Simulation summary

| formula | symmetry | case | expt. | theory | remark | result |
|---|---|---|---|---|---|---|
| In2PAs | No. 160 | - | - | PET-OMat-S+D3(BJ) (machine-learned potential) | - | incompressibility 59 GPa |
| Pt4Au3 | R3m | - | - | DFT-LDA | - | unit-cell edge length a 2.787 Å; unit-cell parameter c 48.62 Å; crystallographic density Dx 20.88 g/cc; average nearest-neighbour interatomic distance 2.776 Å; shortest bond length from Pt to its first coordination sphere 2.760 Å; longest center-to-vertex distance in the Pt coordination polyhedron 2.837 Å |
| LaGaTe2H2 | No. 25 | - | - | GGA-PBEsol | - | electronic DOS in a window of about ±0.2 eV centered on the Fermi energy 0.223 states/eV per atom |
| Sc2CS | No. 156 | - | - | GGA-PBE | - | average volume per atom 20 Å^3/atom |
| rock salt ZrN | - | - | volume = 11.99 Å³/atom (diffraction) | WC | - | average volume per atom 12 Å^3/atom |
| MoSn2S6 | No. 12 | - | - | rev-vdW-DF2 | - | electronic DOS in a window of about ±0.2 eV centered on the Fermi energy 0.455 states/eV per atom; degree of spin polarisation around EF 40.85 %; maximum spin magnetic moment on a single atom 0.515 μB |
| zinc-blende BeS | F-43m | +0.75% uniaxial strain along [001] | - | MACE-MPA-0 (machine-learned potential) | - | average volume per atom 14 Å^3/atom |
| NaCsGeCl6 | No. 216 | -0.8% equibiaxial strain in (110) | - | CHGNet 0.3.0 (machine-learned potential) | - | average volume per atom 31 Å^3/atom |
| WSSe | - | sheet | - | GGA-PBEsol | doubtful | electron affinity χ 4.0 eV |
| κ-Fe3AlC | Pm-3m | -2.25% biaxial strain in the (110) plane, other dimensions held | - | GGA-PBEsol | - | magnetic moment 0.3 μB/atom |
| TiMnO4 | No. 65 | - | - | revPBE | - | magnetic moment 0.5 μB/atom |
| ScAl2BN4 | No. 8 | - | - | r²SCAN+rVV10 | doubtful | electron effective mass m* 1.21 m0 |
| TaW2N3 | No. 155 | +3% equibiaxial strain in (0001) | - | MACE-MPA-0 (machine-learned potential) | - | average volume per atom 11 Å^3/atom |
| HfTa2C3 | No. 71 | - | - | LDA+SOC | doubtful: it includes the strain energy of another functional's geometry | ΔHf -0.8 eV atom⁻¹ |
| α-cristobalite SiO2 | P41212 | - | C44 = 67.2 GPa (Brillouin scattering) | PET-MAD-S 1.6 (machine-learned potential) | - | elastic stiffness constant C44 71.47 GPa |
| Mn3O4 | No. 43 | - | Mn3O4 (hausmannite (alpha), I41/amd): density = 4.84 g/cm³ | GGA-PBEsol | - | unit-cell edge length a 8.125 Å; length of lattice vector b 9.305 Å; unit-cell parameter c 7.982 Å; crystallographic density Dx 5.037 g/cc; average nearest-neighbour interatomic distance 1.909 Å; shortest bond length from Mn to its first coordination sphere 1.892 Å |
| Sc5GaN6 | No. 12 | - | - | PET-MAD-S 1.6+D3(BJ) (machine-learned potential) | without LO-TO splitting | highest-frequency Γ mode without LO–TO splitting 691 cm-1 |
| Co8Ge5Si3 | No. 146 | [0001], [1-100] shear strain component = +6.75% | - | GGA-PBE | - | average nearest-neighbour interatomic distance 2.329 Å; shortest bond length from Ge to its first coordination sphere 2.333 Å; longest center-to-vertex distance in the Ge coordination polyhedron 2.917 Å |
| PdHg2Zn | No. 25 | - | - | MACE-MPA-0 (machine-learned potential) | - | lowest zone-centre optic mode frequency (negative when imaginary) 36.33 cm-1 |
| Hf6AlSiC4 | No. 187 | - | - | GGA-PBEsol | - | electronic DOS in a window of about ±0.4 eV centered on the Fermi energy 0.258 states/eV per atom |
| tetrataenite (NiFe) | - | +3% uniaxial deformation along [001], cell otherwise fixed | - | EAM (force field) | - | elastic strain energy 5.351 meV per atom; uniaxial stress (tension positive) 4.949 GPa |
| PtAgCuIn | Pmmm | - | - | GGA-PBEsol | - | average volume per atom 16 Å^3/atom |
| VPtIn | Amm2 | - | - | GGA-PBE | - | magnetic moment 0.0 μB/atom |
| Ba2TiVO6 | No. 123 | - | - | SCAN | - | magnetic moment 0.1 μB/atom |
| LaLuNb2O8 | No. 5 | - | - | DFT-LDA | - | average volume per atom 12 Å^3/atom |
| Zn2Cd4SeTe5 | No. 25 | - | - | PET-MAD-S 1.6 (machine-learned potential) | - | VRH shear modulus G 17.10 GPa; E_VRH 45.20 GPa; Poisson's ratio νH in the Hill approximation 0.321; polycrystalline longitudinal sound velocity 3.393 km/s; shear sound speed (polycrystalline) 1.741 km/s; Debye temperature from elastic wave velocities 183.2 K |
| lonsdaleite (C) | - | +1% equibiaxial strain in (0001) | - | SCC-DFTB (tight binding) | - | lowest zone-centre optic mode frequency (negative when imaginary) 569.0 cm-1 |
| InTe2 | No. 164 | -2% equibiaxial strain in (001) | - | GGA-PBE | - | unit-cell edge length a 4.295 Å; unit-cell parameter c 5.685 Å; crystallographic density Dx 6.765 g/cc; average nearest-neighbour interatomic distance 3.002 Å; shortest bond length from In to its first coordination sphere 3.002 Å; longest center-to-vertex distance in the In coordination polyhedron 3.003 Å |
| Ge4Si5C5 | No. 8 | uniaxially strained by -3.6% along [100] | - | r2SCAN meta-GGA | - | unit-cell edge length a 14.82 Å; length of lattice vector b 3.337 Å; unit-cell parameter c 8.102 Å; crystallographic density Dx 4.330 g/cc; average nearest-neighbour interatomic distance 1.910 Å; shortest bond length from Si to its first coordination sphere 1.914 Å |
| In3GaO6 | No. 146 | - | - | HSE06@PBE | - | calculated minimum vertical band gap 2.709 eV |
| NbC | No. 225 | with the lattice vectors of HfC | unstrained NbC (Fm-3m): zone-centre TO phonon = 17 THz, or 567 cm⁻¹ (zone-centre optical mode, TO and LO not distinguished) | GGA-PBEsol | without LO-TO splitting | highest-frequency Γ mode without LO–TO splitting 425 cm-1 |
| SrTiO3 | No. 99 | - | SrTiO3 (cubic perovskite, Pm-3m): band gap = 3.2 eV | r²SCAN+rVV10+SOC | - | calculated Eg 2.3 eV |